formula & space group & case & measured & functional & result \\
\hline
Zn$_2$Mg$_2$TeSe$_3$ & Fmm2, orthorhombic & +1.5% biaxial strain in the (001) plane & - & PBE+D3(BJ) & calculated direct band gap 1.634 eV \\
AlGaP$_2$ & P3m1, trigonal & - & - & DFT-PBE & volume per atom 20.8 A^3/atom \\
NbTaO$_5$ & C2/m, monoclinic & +2% uniaxial strain along [010] & - & DFT-PBE & calculated bandgap 1.75 eV \\
GeCSe$_4$ & Cc, monoclinic & - & - & r2SCANh & calculated bandgap 2.02 eV \\
HCrO2 & Pm & +2.4% uniaxial strain along [001] & unstrained HCrO2 (Pmn21): volume 7.82 Å³/atom (diffraction) & DFT-PBEsol & volume per atom 8.4 A^3/atom \\
Fe$_3$Y & R$\bar{3}$m, rhombohedral & - & a = 5.133, c = 24.6 Å (PuNi3 type) & DFT-PBE & a-axis lattice constant 5.089 Å; lattice parameter c 24.26 Å; mass per unit volume 7.043 g/cm3; avg. NN distance r$_{NN}$ 2.577 Å; shortest Fe–neighbor distance in the first coordination shell 2.446 Å; largest Fe–ligand distance in the first coordination shell 2.552 Å \\
TiTa$_2$Hf$_2$Se$_{10}$ & P3m1, trigonal & - & - & vdW-DF-cx & E$_{form}$ -1.10 eV/atom \\
HfTa3O8 & R-3 & at 4.5 GPa & - & DFT-PBE & electronic DOS in a window of about ±0.4 eV centered on the Fermi energy 0.627 states/eV per atom \\
Sn$_2$PbBaO$_6$ & Pmm2, orthorhombic & at 4 GPa & - & DFT-PBE & largest Sn–ligand distance in the first coordination shell 2.095 Å; change in cell volume -2.959 % \\
AlIn$_4$Sb$_5$ & R3m, rhombohedral & - & - & DFT (LDA) & E$_{form}$ -0.10 eV/atom \\
AlBN$_2$ & P3m1, trigonal & - & - & DFT-r2SCAN & min. optical phonon freq. at Γ (imag. as negative) 318.2 1/cm \\
Bi$_4$Sb$_2$Te$_9$ & C2/m, monoclinic & -4.5% uniaxial strain along [010], other dimensions held & - & PBE+D3(BJ) & avg. NN distance r$_{NN}$ 3.030 Å; shortest Te–neighbor distance in the first coordination shell 2.973 Å; largest Te–ligand distance in the first coordination shell 3.223 Å \\